With r2SCAN+rVV10, we obtain for B2 CsI a static dielectric constant κ of 6. When it is measured, the static permittivity is 6.46 (CsCl structure, 200 K).

Calculations on MnPt intermetallic (P4/mmm) with r2SCAN+D3 yield an E_f of -0.8 eV/atom.

With AM05, we obtain for Fe3Si (Fm-3m) a m_spin(Fe) of 2.47 Bohr magnetons. Experiment gives it an ordered moment of 1.2 μB (for Fe).

With vdW-DF2, we obtain for the lanthanum copper manganese sulfide La4Cu6MnS10 (P-1) an E_f of -1.3 eV/atom.